Experimentally, unstrained AgAlS2 (P3m1) has a volume of 18.14 Å³/atom (diffraction). With WC, we obtain for AgAlS2 (space group P3m1) (+1% uniaxial strain along [11-20]) an atomic volume of 18.3 Å³/atom.

Calculations on ordered Mg₀.₂Zn₀.₈S₀.₂Se₀.₈ (space group #160) (+0.75% (101̄0) biaxial strain) with MACE-MPA-0 (machine-learned potential) yield an atomic volume of 23.9 Å³/atom.

Calculations on HfNi₂Al₅ (space group #139) with r2SCAN yield an atomic volume of 14.3 Å³/atom.

With BEEF-vdW, we obtain for TiGa₁₂ (space group #204) an atomic volume of 18.3 Å³/atom.

With PBEsol, we obtain for MgPt₂Al (space group #123) (+0.5% axial strain in the [001] direction) an atomic volume of 14.9 Å³/atom.

With PBEsol, we obtain for Ti₃Co₂NiSi₃ (space group #8) (+1.5% (001) biaxial strain) an atomic volume of 14.3 Å³/atom.

Calculations on Fe3Ir (space group P4/mmm) (+3.6% biaxial strain in the (001) plane) with TM yield an atomic volume of 12.8 Å³/atom.

In the lab, TaC (Fm-3m) shows a volume of 11.04 Å³/atom (diffraction). With PBEsol, we obtain for zinc blende TaC an atomic volume of 13.8 Å³/atom.

With PET-MAD-S 1.6 (machine-learned potential), we obtain for Pt₂SbN₃ (space group #4) (remark: doubtful: it relaxed to a cell whose proportions differ from the given one's by over 8%) an atomic volume of 15.1 Å³/atom.

Calculations on WZn₁₂ (space group #204) with PBEsol yield an atomic volume of 14.9 Å³/atom.

With MACE-MPA-0 (machine-learned potential), we obtain for MnPd3Ni4 (space group Immm) an atomic volume of 13.1 Å³/atom.

Calculations on KFeSe3 (space group R-3m) with PBEsol yield an atomic volume of 24.0 Å³/atom.

In experiments on CdAl2S4 (I-4), the volume is 22.82 Å³/atom (diffraction). With PBEsol, we obtain for thiogallate-type CdAl₂S₄ an atomic volume of 22.1 Å³/atom.

Calculations on Mg2SnCdTe4 (space group C2/m) with PBEsol yield an atomic volume of 27.5 Å³/atom.

Calculations on PbBi2O6 (space group P-31m) with PBEsol yield an atomic volume of 16.0 Å³/atom.

With PET-MAD-S 1.6 (machine-learned potential), we obtain for InSc2Al4N7 (space group R3m) (-1% biaxial strain in the (0001) plane) an atomic volume of 12.1 Å³/atom.

With r2SCAN, we obtain for SnZn₅S₃TeSe₂ (space group #8) an atomic volume of 23.7 Å³/atom.

Calculations on Cu6Ge (space group R-3m) with GFN1-xTB (tight binding) yield an atomic volume of 14.6 Å³/atom.

Calculations on ZnSnCl₆ (space group #148) (-1.5% (0001) biaxial strain) with PBEsol yield an atomic volume of 22.2 Å³/atom.

With PBEsol, we obtain for Sr2Rh4NiBi3 (space group P-4m2) an atomic volume of 21.6 Å³/atom.

With PET-OMat-S (machine-learned potential), we obtain for Co₅CuAl₄ (space group #123) an atomic volume of 11.5 Å³/atom.

Calculations on 1T-HfSe₂ (space group #164) (+1.5% axial strain in the [0001] direction) with r2SCAN+D3(BJ) yield an atomic volume of 25.4 Å³/atom.

With r2SCAN, we obtain for InAl₂P₃ (space group #44) an atomic volume of 22.0 Å³/atom.

With PET-OMAD-S (machine-learned potential), we obtain for RbTlAg₂Te₂ (space group #164) (62% unlike-species pairs, P3̄m1 ordering) an atomic volume of 30.8 Å³/atom.

Calculations on Cd₃Y₄Fe₂ (space group #10) with PBEsol yield an atomic volume of 22.1 Å³/atom.

With MACE-MPA-0 (machine-learned potential), we obtain for Cu₃VSe₄ (space group #31) an atomic volume of 21.9 Å³/atom.

With rev-vdW-DF2, we obtain for TaW2ReS8 (space group Cm) (-1% uniaxial strain along [001]) an atomic volume of 17.8 Å³/atom.

With r2SCAN, we obtain for ZrPtGa (space group #189) an atomic volume of 17.6 Å³/atom.

Calculations on SrCr₄Se₈ (space group #166) (treated as non-magnetic) with PBEsol yield an atomic volume of 22.1 Å³/atom.

Calculations on Cu2GaFeO4 (space group P-6m2) with SevenNet-0 (machine-learned potential) yield an atomic volume of 11.5 Å³/atom.

With r2SCAN, we obtain for TiCoCu (space group #107) (under an applied pressure of 7.5 GPa) an atomic volume of 12.2 Å³/atom.

With PET-OMat-S (machine-learned potential), we obtain for Ni₃B₂ (space group #71) (-1% axial strain in the [001] direction) an atomic volume of 8.5 Å³/atom.